DFT results

SnSi5C6 (No. 156), (0001) plane strained biaxially by +2.25% by GFN1-xTB (tight binding) → mean electron mass 0.80 electron masses
HfSi3C2Ge2 (No. 156), under 6 GPa by rSCAN → density of states within about 0.2 eV of the Fermi level 0.363 states/eV per atom
cubic perovskite PbSnO3 by PET-MAD-S 1.6 (machine-learned potential) → volume 13.6 Å³ per atom [expt.: PbSnO3 (Fd-3m): volume = 15.39 Å³/atom (diffraction)]
In3BAl2N6 (No. 8) by PBE → volume 12.3 Å³ per atom
ZrC (No. 225), at the lattice parameters of NbC by PBE → density of states within about 0.2 eV of the Fermi level 0.136 states/eV per atom
ordered Ta0.5Nb0.5WO4 (No. 6) by LDA (remark: doubtful: it includes the strain energy of another functional's geometry) → energy of formation -2.62 eV per atom
lonsdaleite (C) by PW91 → volume 5.7 Å³ per atom [expt.: volume = 5.66 Å³/atom (diffraction)]
In2AlAs3 (No. 20) by PET-OMAD-S+D3(BJ) (machine-learned potential) → bulk modulus 62 GPa
In3P2As (No. 156) by PBEsol → energy of formation -0.19 eV per atom
ordered Mg2Ge0.5Sn0.5O4 (No. 10) by MACE-MPA-0+D3(BJ) (machine-learned potential) → bulk modulus 145 GPa
ZrPCl (No. 115), under 0.5 GPa by vdW-DF-cx → hole mass (harmonic mean over directions) 1.001 m_e
SiO2 (No. 152), (0001) plane strained biaxially by +2.4% by PET-OMAD-S (machine-learned potential) → volume 13.4 Å³ per atom [expt.: unstrained SiO2 (P3221): volume = 12.56 Å³/atom (diffraction)]
ordered Ge0.5Sn0.5I2, sheet, +1.5% in-plane biaxial strain by HSE06+D3(BJ) → computed smallest direct gap 3.025 eV
BaH2 (Fm-3m) by PBE → energy relative to the P63/mmc structure 6.29 meV/atom
SnCdS2 (No. 123), +2% uniaxial deformation along [100] by PET-OMAD-S (machine-learned potential) → lowest optical phonon at the zone centre (negative if imaginary) 48.79 cm⁻¹
Li2ZrWO6 (R3), -1% biaxial strain in the (0001) plane by PBEsol → hole mass (harmonic mean over directions) 2.144 m_e, energy relative to the unstrained cell 1.709 meV/atom, mean in-plane stress, positive in tension -2.170 GPa
GaAl4PAs4 (R3m), +2% biaxial strain in the (0001) plane, other dimensions held by HSEsol → computed band gap 1.74 eV
ordered Mg0.25Cd0.125Zn0.625O (No. 8), (001) plane strained biaxially by +1% by PBEsol → hole mass (harmonic mean over directions) 0.660 m_e, energy relative to the unstrained cell 1.134 meV/atom, mean in-plane stress, positive in tension 1.539 GPa
anatase-type ZrO2 (I41/amd) by PBE (remark: doubtful; without LO-TO splitting) → top optical phonon 596 cm⁻¹ [expt.: ZrO2 (monoclinic, P21/c): highest zone-centre phonon = 757 cm⁻¹ (highest Raman-active mode, Raman spectroscopy)]
Rb3RuF6 (No. 139) by PBE+U → volume 20.3 Å³ per atom
ordered Hf0.75Zr0.25S2 (No. 12) by r2SCAN+rVV10 → computed smallest direct gap 1.068 eV
ordered W0.5Mo0.5Te2, sheet by PBEsol (remark: without LO-TO splitting) → top optical phonon 288 cm⁻¹
SiP, sheet, -2% biaxial strain in its plane by r2SCAN → ionization potential 5.99 eV
Cu2CdSiSe4 (No. 82), (001) plane strained biaxially by +2.4% by PBEsol → lattice constant a 5.744 Å, lattice constant c 10.88 Å, density 5.400 g/cm³, mean distance to the nearest neighbour 2.390 Å, shortest distance from Cd to its first shell of neighbours 2.620 Å, longest distance from Cd to its first shell of neighbours 2.620 Å
TiWO5 (No. 6), at the lattice parameters of SnWO5 by SCAN → computed smallest direct gap 1.181 eV
Rb2VNbO6 (No. 225) by PET-OMAD-S (machine-learned potential) → shear modulus (Hill average) 116.4 GPa, Young's modulus (Hill average) 286.3 GPa, elastic constant C11 332.8 GPa, elastic constant C12 98.68 GPa, elastic constant C44 115.9 GPa, Poisson's ratio (Hill average) 0.230
ordered AlP0.75Sb0.25 (No. 38) by GFN1-xTB (tight binding) → volume 22.1 Å³ per atom
K2TaCl6 (Fm-3m), at 2 GPa by RPBE → density of states within about 0.2 eV of the Fermi level 0.716 states/eV per atom
dolomite-type CaB2SnO6 by SevenNet-0 (machine-learned potential) → volume 11.4 Å³ per atom [expt.: volume = 10.96 Å³/atom (diffraction)]
PbSi2Ge3 (No. 156), (0001) plane strained biaxially by +2.25% by PBE → volume 26.2 Å³ per atom
SrCdAlSi2 (No. 156) by PBE → volume 24.3 Å³ per atom
MoVS4 (No. 187), (0001) plane strained biaxially by +3% by rev-vdW-DF2 → net moment 0.13 μB per atom